## Ba₂MoO₆Ta (P4/mmm, no. 123)
DFT-r2SCAN results
average volume per atom: 13.7 A^3/atom

## F₆K₂NiPd (P4/mmm, no. 123), element: Pd
r²SCAN+U+V (U and V by linear response) results
highest r2SCAN+U+V on-site magnetic moment: 1.75 μB

## Mn₂O₆TcTi (R-3, no. 148)
r²SCAN+U results
maximum local magnetic moment: 4.15 μB
spontaneous magnetization: 0.00 T
min(E_non-FM) − EFM: -124 meV per magnetic atom

## Be₂H₆Mg (C2/c, no. 15)
DFT-r2SCAN results
ΔHf: -0.13 eV per atom

## D024 Ni₃Ti
DFT-PBE results
total magnetic moment per atom: 0.00 μB/atom

## PaBO4 (I41/amd)
DFT-r2SCAN results
calculated bandgap: 2.97 eV

## Ba₂ClSb (R-3m, no. 166)
DD-r²SCANH with spin-orbit coupling results
DD-r2SCANH minimum direct gap minus fundamental gap: 0.21 eV

## Cl₄Hg₃Te (R3, no. 146)
DFT-PBE results
ΔHf: -0.57 eV per atom

## BaLaMnO₄ (P4/nmm, no. 129)
r²SCAN+U+rVV10 results
total magnetic moment per atom: 0.57 μB/atom

## CoFeVO4 (Imma), double counting: fixed, kelvin: 600
PBEsol+DMFT at 600 K with a fixed double counting results
spectral weight on magnetic ions normalised to the total at the poorer edge of the DMFT energy gap, assigned 0 if there is no gap or a broad band sets it: 0.0 %

## CoFI₅Zr (P1, no. 1)
r²SCAN+U results
average volume per atom: 37.8 A^3/atom

## Li5SiN3 (C2221)
DFT-PBE results
calculated minimum direct band gap: 3.52 eV

## β-AgO₃V (Cm, no. 8)
DFT-r2SCAN results
average volume per atom: 12.5 A^3/atom
experimental value: AgO3V (C2/c): volume = 14.08 Å³/atom (diffraction)

## NiPV₄ (I422, no. 97)
DFT-r2SCAN results
D_calc: 6.52 g/cm^3
cohesive energy: 4.97 eV per atom
density of states at the Fermi energy: 0.828 per eV per atom

## Cl₃CuRb (P4/mbm, no. 127)
DFT-r2SCAN results
D_calc: 3.46 g/cm^3
energy relative to the most stable decomposition products: -12 meV/atom
cohesive energy: 3.09 eV per atom

## Cr₂O₁₁Ru₂Sr₄ (I4mm, no. 107)
DFT-r2SCAN results
calculated bandgap: 0.57 eV

## Br₆Cs₂Ge (Fm-3m, no. 225)
DFT-HSE06 results
calculated bandgap: 1.80 eV

## Co₂Ge₂Sc (I4/mmm, no. 139)
DFT-r2SCAN results
ΔHf: -0.45 eV per atom

## NaNi₂Se₄ (C2/m, no. 12)
r²SCAN+rVV10 results
ΔHf: -0.50 eV per atom

## LiZn2AlTe4 (I-42m)
DFT-r2SCAN results
average volume per atom: 29.2 A^3/atom

## LiRhSe₂ (P3m1, no. 156)
DFT-r2SCAN results
total magnetic moment per atom: 0.00 μB/atom

## BiNaO₆Ti₂ (R3, no. 146)
an optimally tuned hybrid (PBE-based) results
tuned short-range Hartree–Fock exchange fraction: 20.6 %
second central moment of the Wannier function used in the tuning procedure: 1.08 Å²

## Br₂NbS₂Tc (Imm2, no. 44)
DFT-r2SCAN results
D_calc: 5.36 g/cm^3
energy relative to the most stable decomposition products: 28 meV/atom
cohesive energy: 4.55 eV per atom
density of states at the Fermi energy: 0.18 per eV per atom

## FeH₈Sr (I-4m2, no. 119)
DFT-r2SCAN results
D_calc: 3.11 g/cm^3
energy relative to the most stable decomposition products: 50 meV/atom
cohesive energy: 2.73 eV per atom